DFT-r2SCAN gives BaInO (#123) a volume of 23.2 Å³/atom.
DFT-r2SCAN predicts that CdMo<sub>3</sub>Se<sub>4</sub> (#2) has a volume of 21.0 Å³/atom.
r²SCAN+U gives tungstia (#168) a volume of 14.2 Å³/atom. In experiments on WO3 (P21/c), the volume is 13.22 Å³/atom (diffraction).
r²SCAN+rVV10 predicts that In<sub>2</sub>SeS (#160) has a volume of 27.9 Å³/atom.
r²SCAN+rVV10 predicts that TlBiSe2 (Fd-3m) has a volume of 29.2 Å³/atom.
DFT-r2SCAN gives EuFe4P12 (Im-3) a volume of 13.9 Å³/atom.
DFT-r2SCAN predicts that CdGaSbS (#31) has a volume of 27.1 Å³/atom.
DFT-r2SCAN gives Au<sub>2</sub>SnSb (#194) a volume of 23.2 Å³/atom.
DFT-r2SCAN gives Ga<sub>2</sub>Sn (#141) a volume of 21.5 Å³/atom.
r²SCAN+rVV10 gives AgBS<sub>2</sub> (#46) a volume of 17.1 Å³/atom.
DFT-r2SCAN gives ScAsS<sub>3</sub> (#11) a volume of 22.3 Å³/atom.
DFT-r2SCAN gives SrCo<sub>2</sub>Al<sub>9</sub> (#36) a volume of 16.8 Å³/atom.
DFT-r2SCAN predicts that SrScGe (#129) has a volume of 27.5 Å³/atom.
DFT-r2SCAN gives Zr<sub>3</sub>Pt<sub>3</sub>Sb<sub>4</sub> (#220) a volume of 21.1 Å³/atom.
DFT-r2SCAN predicts that La<sub>3</sub>IrO<sub>7</sub> (#63) has a volume of 14.5 Å³/atom.
DFT-r2SCAN gives TaMo<sub>3</sub> (#123) a volume of 16.1 Å³/atom.
DFT-r2SCAN gives GaRh<sub>3</sub>O<sub>6</sub> (#146) a volume of 10.4 Å³/atom.
DFT-r2SCAN gives La3ThSi8 (P6/mmm) a volume of 21.4 Å³/atom.
r²SCAN+rVV10 gives Bi8Sb (P-3m1) a volume of 33.3 Å³/atom.
DFT-HSE06 predicts that NaSmGeO4 (Pnma) has a volume of 14.6 Å³/atom. Experimentally, NaSmGeO4 (Pna21) has a volume of 14.31 Å³/atom (diffraction).
r²SCAN+rVV10 predicts that wurtzite mercury(II) telluride (#186) has a volume of 34.8 Å³/atom. Experiment gives HgTe (F-43m) a volume of 34.01 Å³/atom (diffraction).
DFT-r2SCAN predicts that TaNiGa (#63) has a volume of 13.8 Å³/atom.
DFT-r2SCAN gives NaCd14In (Amm2) a volume of 22.3 Å³/atom.
r²SCAN+D4 predicts that AuSbSe (#29) has a volume of 26.4 Å³/atom.